{"formula": "Al4NiRh2", "sg": "#166", "case": "biaxial ε∥ = -4.5%, (0001) plane", "xc": "r2SCAN+SOC", "electronic density of states near the Fermi level (within about 0.2 eV) [states/eV per atom]": 0.246}
{"formula": "GaAlCu3NiHf2", "sg": "#156", "case": "biaxial ε∥ = +2.25%, (0001) plane", "xc": "hybrid DFT (HSE06)", "electronic density of states near the Fermi level (within about 0.4 eV) [states/eV per atom]": 0.298}
{"formula": "GaFe7", "sg": "#139", "case": "with the lattice vectors of Fe7Sn", "xc": "TPSS", "magnetic moment per atom [μB/atom]": 2.15}
{"formula": "VGe2", "sg": "P6222", "xc": "DFT (r2SCAN)", "volume [Å^3/atom]": 14.4}
{"formula": "PtCo", "sg": "#166", "case": "P = 10 GPa", "xc": "r2SCAN-L", "electronic density of states near the Fermi level (within about 0.2 eV) [states/eV per atom]": 0.953, "mean magnitude of the group velocity on the Fermi surface [10⁵ m/s]": 4.095, "spin polarisation near the Fermi level [%]": -64.27, "highest spin magnetic moment among all atomic sites [Bohr magnetons]": 1.895, "observed": "PtCo (P4/mmm) at ambient pressure: ordered moment = 1.7 μB (powder, for Co, neutron diffraction)"}
{"formula": "GaVO4", "sg": "Pnc2", "xc": "HSE12s", "calculated band gap [eV]": 3.64}
{"formula": "NiPt5", "sg": "#123", "case": "AFM, alternating (001) planes", "xc": "HISS", "calculated band gap [eV]": 0.00}
{"formula": "Cu2Cr4CN", "sg": "#25", "case": "uniaxial strain ε = -1.5% along [001]", "xc": "DFT-PBEsol", "volume [Å^3/atom]": 10.1}
{"formula": "Ag3Rh2Sc3", "sg": "#189", "case": "with the lattice vectors of Sc3Co2Ag3", "xc": "DFT (r2SCAN)", "electronic density of states near the Fermi level (within about 0.2 eV) [states/eV per atom]": 0.519}
{"formula": "SrMnBi2", "sg": "I-4m2", "xc": "DFT-PBEsol", "volume [Å^3/atom]": 28.3, "observed": "SrMnBi2 (I4/mmm): volume = 30.32 Å³/atom (diffraction)"}
{"formula": "CoPtNi", "sg": "P3m1", "case": "+3% biaxial strain in the (11-20) plane", "xc": "DFT (r2SCAN)", "electronic density of states near the Fermi level (within about 0.2 eV) [states/eV per atom]": 1.025, "mean magnitude of the group velocity on the Fermi surface [10⁵ m/s]": 3.655, "spin polarisation near the Fermi level [%]": -69.33, "highest spin magnetic moment among all atomic sites [Bohr magnetons]": 2.055}
{"formula": "WNbSi2C4", "sg": "#156", "xc": "PET-OMAD-S (machine-learned potential)", "volume [Å^3/atom]": 11.8}
{"formula": "Hf3SnSe7Te", "sg": "P3m1", "xc": "TM", "electronic density of states near the Fermi level (within about 0.4 eV) [states/eV per atom]": 0.205}
{"formula": "rock-salt mercury sulfide", "xc": "hybrid DFT (HSE06)", "electronic density of states near the Fermi level (within about 0.2 eV) [states/eV per atom]": 0.351, "mean magnitude of the group velocity on the Fermi surface [10⁵ m/s]": 4.883}
{"formula": "Ca4CuO5", "sg": "I4/m", "xc": "MACE-MPA-0 (machine-learned potential)", "wavenumber of the lowest-lying optical phonon at the Brillouin zone centre (negative if imaginary) [cm⁻¹]": 30.23}
{"formula": "AlGaIr4Co2", "sg": "#123", "xc": "DFT-PBEsol", "volume [Å^3/atom]": 13.1}
{"formula": "WPtS4", "sg": "#166", "xc": "rev-vdW-DF2", "formation energy [eV/atom]": -0.51}
{"formula": "BaFeRhO6", "sg": "P312", "case": "at 4.5 GPa", "xc": "PBEsol+DMFT", "calculated band gap [eV]": 0.00}
{"formula": "CuNi4Pt3", "sg": "#139", "case": "P = 5 GPa", "xc": "rVV10", "volume [Å^3/atom]": 13.0}
{"formula": "pyrite-type GeN2", "sg": "Pa-3", "case": "-2% uniaxial strain along [111]", "xc": "GW (G0W0 from r2SCAN)", "optical absorption threshold at 10 per micron [eV]": 5.215, "spectral reflectance at 589 nm [%]": 17.47, "refractive index n (λ = 589 nm)": 2.436, "imaginary refractive index (589 nm)": 0.000, "refractive index n (λ = 193 nm)": 3.055, "imaginary refractive index (193 nm)": 0.421}
{"formula": "AlY3N", "sg": "#221", "xc": "N12", "remark": "without LO-TO splitting", "maximum zone-center phonon frequency (no LO-TO splitting) [cm⁻¹]": 427}
{"formula": "Sc2YSiC", "sg": "#123", "xc": "r2SCAN-L", "calculated band gap [eV]": 0.00}
{"formula": "Ni5Au", "sg": "#12", "case": "P = 16 GPa", "xc": "hybrid DFT (HSE06)", "calculated band gap [eV]": 0.00}
{"formula": "FeTi3O6", "sg": "#36", "xc": "DFT (r2SCAN)", "remark": "doubtful: the gap is so narrow that the bands may be inverted", "hole eff. mass (directional harmonic avg.) [m₀]": 4.575}
{"formula": "Na2SrS2", "sg": "#164", "xc": "DFT-PBEsol", "wavenumber of the lowest-lying optical phonon at the Brillouin zone centre (negative if imaginary) [cm⁻¹]": 123.6, "ε∞ (isotropic average)": 4.074, "isotropically averaged refractive index n(λ → ∞)": 2.018, "birefringence (ne − no)": -0.034}
{"formula": "Mn6O", "sg": "#162", "xc": "DFT (r2SCAN)", "volume [Å^3/atom]": 9.9}
{"formula": "InCo4Sc5", "sg": "#123", "xc": "DFT-PBEsol", "density [g/cm³]": 5.976, "average distance from each atom to its closest neighbor [Å]": 2.703, "lattice parameter a [Å]": 3.100, "cell parameter along the c axis [Å]": 16.63, "average distance from the In site to its 12 nearest neighbors [Å]": 3.102}
{"formula": "Mo10B4AsP", "sg": "#97", "case": "+2% [100] uniaxial strain, lateral dimensions fixed", "xc": "PET-OMAD-S (machine-learned potential)", "energy difference ΔE with respect to the unstrained lattice [meV per atom]": 5.762, "uniaxial stress (+ tensile, − compressive) [GPa]": 7.319}
{"formula": "Zn2HgCdTe4", "sg": "#6", "xc": "GW (G0W0 from PBEsol)", "calculated min. direct gap [eV]": 1.189}
{"formula": "CoFe2", "sg": "#164", "case": "biaxial ε∥ = -1.2%, (0001) plane", "xc": "WC", "electronic density of states near the Fermi level (within about 0.2 eV) [states/eV per atom]": 0.800, "mean magnitude of the group velocity on the Fermi surface [10⁵ m/s]": 3.619, "spin polarisation near the Fermi level [%]": -28.80, "highest spin magnetic moment among all atomic sites [Bohr magnetons]": 2.465, "magnetocrystalline anisotropy energy (MAE, easy axis positive) [meV per atom]": 0.090, "magneto-crystalline anisotropy energy (MAE) per volume (positive values favour an easy axis) [MJ/m³]": 1.340}
{"formula": "GaAlCuTe4", "sg": "#16", "xc": "DFT (LDA)", "volume [Å^3/atom]": 28.2}
{"formula": "Ba2Pd2SeS3", "sg": "Pm", "xc": "MACE-MPA-0+D3(BJ) (machine-learned potential)", "volume [Å^3/atom]": 25.4}